* rutile stannic oxide (#136), antimony–vacancy defect pair (Sb_Sn–V_Sn), charge -2, spin 1/2, about C1 symmetry, nucleus: Sb with 6 O at 1.88 to 2.07 Å, part of the defect, 5.11 Å from the atom with the most spin: DD-PBE0 on HSE06 geometries (remark: not fully relaxed; the isotropic part lacks core polarization) isotropic part of the ¹²¹Sb hyperfine tensor -0.84 MHz, b(¹²¹Sb) (hyperfine convention A∥ = a + 2b) 0.15 MHz
* reaction 1/2 [RhCl(CO)2]2(g) + 1/4 [AlH(CH3)2]2(g) → Rh(s) + 1/2 Al(CH3)Cl2(g) + 2 CO(g) + 1/2 CH4(g): ωB97M(2) with measured sublimation enthalpies (remark: the same calculation in ωB97M-V missed its lab check) reaction enthalpy at 298 K -0.11 eV
* reaction Ir(EtCp)(cod)* + O* → Ir(cod)* + cyclo[C(CH2CH3)(O)CHCHCHCH]* on Ir(211), cod: 1,5-cyclooctadiene: optB88-vdW//rev-vdW-DF2 (remark: this method puts whole depositions too far uphill; an adsorbate's ring lies on the surface, and has nearly left its metal) reaction energy E_rxn, non-interacting separate adsorbates -0.84 eV
* H_O in a-SnZnO (Sn:Zn = 1:1), E_F = E_CBM, μ referenced to ½O₂ and ½H₂: HSE06 (relaxed in HSE06) (remark: a learned potential made the glass; not checked against measurements; some of its traps are shallow in r2SCAN, and may ionise in a larger cell) root-mean-square deviation of the formation energy from its site average, charge -1 0.48 eV
* reaction CoH(PF₃)₄* → CoH(PF₃)₃* + PF₃* on Si-terminated CoSi₂(111) whose surface already holds 2.7 N(CH₃)₂ per nm², A = 1.49 nm²: harmonic transition-state theory on RPBE//rev-vdW-DF2 (remark: may be too fast, as any rise to the separated fragments isn't counted; the reactant is unbound in this method, so this means little) 200 °C forward rate constant, log10(k/s⁻¹) -5.1, 300 °C forward rate constant, log10(k/s⁻¹) -1.8, 400 °C forward rate constant, log10(k/s⁻¹) 0.5
* 4H-SiC (P63mc), Mg on Si's site next to Sc on Si's site, 4H polytype, charge 0, spin 3/2, on the hexagonal site of Si and the quasi-cubic site of Si, about Cs symmetry, nucleus: C with 2 Si at 1.82 Å, 1 Mg at 2.08 Å and 1 Sc at 2.10 Å, with the most spin: r²SCAN on HSE06 geometries (remark: the ground state is unsure) Voronoi spin population of the atom 0.604 electrons
* Zn vacancy with added 2 H near the interface of amorphous Al2O3 on ZnO(11-20), z = 2.3 Å into ZnO, with z = 0 at interface 1: HSE06 (remark: one site in one model; this method missed its lab check) 17O isotropic hyperfine interaction at the main spin-bearing atom, charge state +1 -63.8 MHz
* ScPtGa (#62): r2SCAN a 6.3662 angstrom, cell parameter along the b axis 4.3359 angstrom, lattice parameter c 7.506 angstrom [experiment: a = 6.308, b = 4.334, c = 7.514 Å (Guinier powder XRD, on the paper's own axes)]
* Al₂SbAs (#115), germanium substitutional on arsenic, ordered alloy: DD-RSH-CAM (remark: spin-orbit coupling matters here, and is left out; may be too deep; this method missed its lab check) (0/-) charge transition level above the VBM 0.28 eV, (0/-) charge transition level below the CBM 1.14 eV
* wurtzite GaN (P63mc), Li on Ga's site next to P on N's site, charge +1, spin 1/2, about C1 symmetry, nucleus: Ga with 4 N at 1.92 to 2.00 Å, 3.03 Å from the atom with the most spin: DD-PBE0 on HSE06 geometries (remark: this charge is never the stable one) C_Q(⁶⁹Ga) 21.2 MHz, Voronoi spin population of the atom 0.002 electrons
* Mg₃CdTe₄ (#215), silicon interstitial, ordered alloy: HSE06 nearest-neighbor Si-Te distance (charge state +2) 2.90 angstrom, nearest-neighbor Si-Cd distance (charge state +1) 2.65 angstrom, nearest-neighbor Si-Cd distance (charge state 0) 2.48 angstrom, nearest-neighbor Si-Cd distance (charge state -1) 2.50 angstrom, nearest-neighbor Si-Cd distance (charge state -2) 2.48 angstrom
* O-deficient site (V_O) with 2 F added, close to the a-HfO₂/a-SiO₂ interface, within non-crystalline SiO₂, 1.5 Å from interface no. 1: r2SCAN (remark: one site in one model; not checked against measurements) passivation reaction energy referenced to F₂ molecules, with the Fermi level at mid-gap of amorphous HfO₂ (negative = exothermic) -9.08 eV, ΔE for passivation by 2 HF with H₂ released, negative if exothermic, E_F at mid-gap of a-HfO₂ -3.45 eV
* gaseous SiEt3, name: triethylsilicon: G0W0@ωB97X-D3(BJ)//ωB97X-D3(BJ) (remark: not checked against measurements) negative of the energy of occupied level 7 relative to vacuum, counted from the highest, degenerate levels grouped 13.0 eV, negative of the energy of occupied level 8 relative to vacuum, counted from the highest, degenerate levels grouped 13.3 eV, negative of the energy of occupied level 9 relative to vacuum, counted from the highest, degenerate levels grouped 13.6 eV, negative of the energy of occupied level 10 relative to vacuum, counted from the highest, degenerate levels grouped 14.5 eV, negative of the energy of occupied level 11 relative to vacuum, counted from the highest, degenerate levels grouped 15.0 eV, negative of the energy of occupied level 12 relative to vacuum, counted from the highest, degenerate levels grouped 15.3 eV
* monoclinic hafnium dioxide, tin–yttrium defect pair (Sn_Hf–Y_Hf), charge 0, spin 1/2, about C1 symmetry, nucleus: Hf with 7 O at 2.03 to 2.20 Å, 2.2 Å from the atom with the most spin: PBEsol on HSE06 geometries (remark: the isotropic part lacks core polarization) isotropic hyperfine coupling constant of ¹⁷⁷Hf -8.62 MHz, ¹⁷⁷Hf dipolar HFC A_dip (A∥ = A_iso + 2A_dip) -0.37 MHz
* amorphous indium gallium oxide with an atomic In:Ga ratio of 1:1, O atom (bonded to 2 In and 2 Ga; 2.54 Å from the defect) at an O vacancy holding one H (charge +1; as H on metal; the missing O was bonded to 1 In and 2 Ga; nearest metals Ga at 1.9 Å, In at 2.2 Å, Ga at 2.4 Å, Ga at 2.9 Å and Ga at 3.5 Å): r2SCAN (remark: such values missed their lab check; a learned potential made the glass) C_Q(¹⁷O) 2.89 MHz, η_Q 0.40
* a free-standing (101) film of 6 cation layers cut from anatase (I41/amd) TiO2, 2×1 cell, bare, doped with 1 La for Ti and 1 interstitial H per 39 Å² cell, dopants in the middle layers: LDA on r²SCAN+rVV10 geometries (remark: not checked against measurements) solution energy (taking up hexagonal La2O3 and H2O and giving off rutile TiO2) 1.247 eV per La, absolute difference in vacuum-level step between the doped and undoped films 0.08 eV